{"formula": "CdMnTe₂(112̄0) surface", "sg": "P3̄m1, no. 164", "case": "film 8.5 angstroms in thickness", "xc": "PBE", "electron affinity χ [eV]": 4.82}
{"formula": "β-GaS", "sg": "P63/mmc", "case": "sheet, 3 layers", "xc": "PBE+D3(BJ)", "electron affinity χ [eV]": 3.97}
{"formula": "Pt2Mo-type VNi₂(001) surface", "case": "film 3.8 angstroms in thickness", "xc": "MACE-MPA-0 (machine-learned potential)", "surface energy [J m⁻²]": 2.54}
{"formula": "BAl2N3", "sg": "Cm", "xc": "PBE", "theoretical density [g/cm³]": 3.287, "average nearest-neighbor distance [angstrom]": 1.715, "a [angstrom]": 10.87, "unit-cell edge length b [angstrom]": 2.945, "lattice constant c [angstrom]": 6.947, "conventional-cell β [degrees]": 104.0}
{"formula": "BaMg2Zn2Si3", "sg": "P-4m2", "case": "La substituting for Ba, 1 in 4", "xc": "PBEsol", "DOS near EF (about ±0.4 eV) [states/eV per atom]": 0.190}
{"formula": "CdZnO₂(112̄0) surface", "sg": "P3m1, no. 156", "case": "film 8.4 angstroms in thickness", "xc": "PBEsol", "average nearest-neighbor distance [angstrom]": 1.976, "slab thickness between the outermost nuclei [angstrom]": 7.126, "shortest interatomic distance [angstrom]": 1.859}
{"formula": "Al4P3N", "sg": "P-43m", "case": "C substituting for P, 1 in 12", "xc": "MACE-MPA-0 (machine-learned potential)", "substitutional energy [eV]": 1.42}
{"formula": "Pd₂Ni₃(001) surface", "sg": "C2/m, no. 12", "case": "film 10.9 angstroms in thickness", "xc": "PBE", "magnetic moment per atom [μB per atom]": 0.58}
{"formula": "BeGeP₂", "sg": "I4̄2d, no. 122", "case": "lithium substituting for beryllium (Li_Be), 1/8 substitution", "xc": "LDA", "remark": "doubtful: it includes the strain energy of another functional's geometry", "substitutional energy [eV]": 1.12}
{"formula": "Al₂O₃", "sg": "R3m, no. 160", "xc": "HSE06@PBE", "calculated lowest direct bandgap [eV]": 5.707, "measured": "Al2O3 (alpha (corundum), R-3c): optical gap 8.7 eV (optical absorption)"}
{"formula": "Al₂Ge₂O₇(001) surface", "sg": "C2/c, no. 15", "case": "film 4.6 angstroms in thickness", "xc": "PBE0@PBE", "calculated band gap [eV]": 5.87}
{"formula": "B2 NiGa", "sg": "Pm3̄m, no. 221", "case": "neutral missing nickel atom (V_Ni), 32-atom host supercell", "xc": "LDA", "DOS near EF (about ±0.4 eV) [states/eV per atom]": 0.480}
{"formula": "TiMoSi₂(100) surface", "sg": "Pmn2₁, no. 31", "case": "film 7.9 angstroms in thickness", "xc": "WC", "E_vac − EF [eV]": 4.38}
{"formula": "In₂Ga₃AlAs₆", "sg": "P1, no. 1", "case": "neutral arsenic-on-indium antisite defect (As_In) (site 2 of 2), 24 atoms per supercell, pure elements as reference", "xc": "PBEsol", "ΔEf [eV]": 1.51}
{"formula": "Y3InN4", "sg": "Pm-3m", "xc": "rev-vdW-DF2", "remark": "doubtful: the pseudopotential, basis or grid may have caused an error", "maximum zone-centre vibrational frequency of the computational cell [cm^-1]": 483.0}
{"formula": "CsY", "case": "(101̄0) surface slab, around 8 Å in thickness", "xc": "r2SCAN", "DOS near EF (about ±0.2 eV) [states/eV per atom]": 1.622}
{"formula": "ScGe2SbTe5", "sg": "P3m1", "case": "neutral Te vacancy (next to 3 Sc), 36-atom cell", "xc": "r²SCAN+rVV10", "mean outward relaxation of the nearest neighbours around the defect [angstrom]": 0.127, "largest displacement magnitude among host-lattice atoms [angstrom]": 0.227}
{"formula": "Ag₄SeSO₈", "sg": "F222, no. 22", "xc": "SevenNet-l3i5 (machine-learned potential)", "formation energy [eV atom⁻¹]": -0.65}
{"formula": "NaNbSe₂(112̄0) surface", "sg": "P6₃/mmc, no. 194", "case": "film 5.3 angstroms in thickness", "xc": "PBEsol", "E_vac − EF [eV]": 4.11}
{"formula": "NiSe₂", "sg": "Pa3̄, no. 205", "xc": "PBEsol", "DOS near EF (about ±0.4 eV) [states/eV per atom]": 0.589}
{"formula": "Be2B", "case": "(111) film, about 11 Å thick, with Sc for the outermost Be", "xc": "PBEsol", "E_vac − EF [eV]": 3.83}
{"formula": "ZrTiSi₂(100) surface", "sg": "Pmn2₁, no. 31", "case": "film 5.6 angstroms in thickness", "xc": "PBE", "E_vac − EF [eV]": 3.87}
{"formula": "zinc blende GaP(110) surface", "case": "film 9.6 angstroms in thickness", "xc": "PET-OMat-S (machine-learned potential)", "surface energy [J m⁻²]": 0.75, "measured": "surface energy 1.5 J/m² (single crystal, (110) face, indentation bend fracture)"}
{"formula": "Zr(001) surface", "sg": "Fm3̄m, no. 225", "case": "film 4.5 angstroms in thickness", "xc": "r2SCAN", "surface energy [J m⁻²]": 1.35, "measured": "Zr (α (hcp), P63/mmc): mean surface energy 1.9 J/m²"}